First-principles data

orthorhombic Mn-Pt-Ni compound MnPtNi₂ (space group #25), (010) biaxial strain, ε = -2.4% | SevenNet-0 (machine-learned potential) | volume per atom 12.3 Å³ per atom
hexagonal silicon(IV) oxide (space group #182), (0001) biaxial strain, ε = +1.2% | DFT-PBEsol | theoretical smallest valence-to-conduction band gap at the same k-point 5.552 eV [experimental value: unstrained SiO2 (P42/mnm): optical gap = 8.75 eV (single crystal, 290 K, optical absorption threshold)]
rhombohedral ordered Sn₀.₅Ge₀.₂Si₀.₃ (space group #160), -1.5% uniaxial strain parallel to [0001] | DFT-PBE (remark: doubtful) | N(E) within ~0.2 eV of EF 0.096 states/eV per atom
tetragonal Pb₃S₂Se (space group #139), +1% uniaxial strain parallel to [001] | DFT-PBEsol | theoretical smallest valence-to-conduction band gap at the same k-point 0.173 eV
monoclinic Al₆PAs₅ (space group #6) | PET-OMat-S (machine-learned potential) (remark: without LO-TO splitting) | top zone-centre optical mode 406 cm⁻¹
Al4TeSe2S (space group P3m1), +1.6% uniaxial strain along [1-100] | PBE+D3(BJ) | volume per atom 25.4 Å³ per atom
rhombohedral GeBi₂Te₄ (space group #166), (0001) biaxial strain, ε = -1% | rev-vdW-DF2 | hole conductivity effective mass (directional harmonic mean) 0.095 m_0
stannite copper manganese tin sulfide | DFT (LDA) | N(E) within ~0.2 eV of EF 0.174 states/eV per atom | spin polarization P close to the Fermi level 20.93 % | maximum site-projected spin moment 3.808 μB [experimental value: ordered moment = 4.28 μB (for Mn, at 2 K, by neutron diffraction, on a single crystal)]